{"formula": "GaMg₂N", "sg": "R-3m", "xc": "r²SCAN+SOC", "DOS within ~0.2 eV of EF [states/eV per atom]": 0.240, "average Fermi velocity [10⁵ m/s]": 6.432}
{"formula": "Mo₄Nb₅", "sg": "P-3m1", "xc": "DFT (r2SCAN)", "V/N [Å³/atom]": 16.8}
{"formula": "CoFe₆", "sg": "R-3m", "case": "at p = 4.5 GPa", "xc": "hybrid DFT (HSE06)", "magnetic moment [Bohr magnetons per atom]": 2.60}
{"formula": "NiFe", "sg": "Pm-3m", "xc": "vdW-DF-cx", "V/N [Å³/atom]": 11.1, "observed": "NiFe (P4/mmm): volume 11.49 Å³/atom (diffraction)"}
{"formula": "VCr₂CdO₆", "sg": "R3", "xc": "DFT-PBEsol", "E_f [eV/atom]": -1.88}
{"formula": "SnSSe", "sg": "R3m", "case": "lattice fixed to that of WSSe", "xc": "HSE06+D3(BJ)", "calculated band gap [eV]": 0.00, "observed": "SnSSe (alloy, P-3m1): band gap 1.59 eV (nanostructure, diffuse reflectance)"}
{"formula": "Cu₂Au₂O₃", "sg": "I4₁/amd", "xc": "DFT-PBEsol", "remark": "doubtful", "E_f [eV/atom]": -0.30}
{"formula": "Hg2Sn2STe3", "sg": "Pmmm", "xc": "HSE12s", "calculated band gap [eV]": 0.00}
{"formula": "Al₃Ru₄Mo", "sg": "Cmmm", "xc": "PET-MAD-S 1.6 (machine-learned potential)", "E_f [eV/atom]": -0.59}
{"formula": "Pb3SeTe2", "sg": "P-3m1", "xc": "BLYP", "V/N [Å³/atom]": 36.4}
{"formula": "cyclohexasulfur (S)", "case": "at p = 0.5 GPa", "xc": "DD-r²SCANH", "calculated lowest direct band-gap energy E_dir [eV]": 3.909}
{"formula": "Co₃MoB₂", "sg": "P6/mmm", "xc": "DFT (r2SCAN)", "remark": "doubtful: a missing or small moment may come from starting with too little spin, or none", "V/N [Å³/atom]": 9.4}
{"formula": "VTi₃S₃Se₅", "sg": "P3m1", "case": "uniaxial strain ε = +3% along [1-100]", "xc": "HSE06+D3(BJ)", "magnetic moment [Bohr magnetons per atom]": 0.09}
{"formula": "Al₅Ni₄Pt", "sg": "P4/m", "xc": "PET-OMat-S (machine-learned potential)", "E_f [eV/atom]": -0.71}
{"formula": "InCuSe₂", "sg": "Cmmm", "case": "67% unlike-species pairs, P2/m ordering", "xc": "DFT (r2SCAN)", "remark": "doubtful: it includes the strain energy of another functional's geometry", "E − E(R-3m ordering) [meV per atom]": 23.34}
{"formula": "MoWSb3", "sg": "Cm", "case": "at 1 GPa", "xc": "DFT (r2SCAN)", "DOS within ~0.2 eV of EF [states/eV per atom]": 0.384}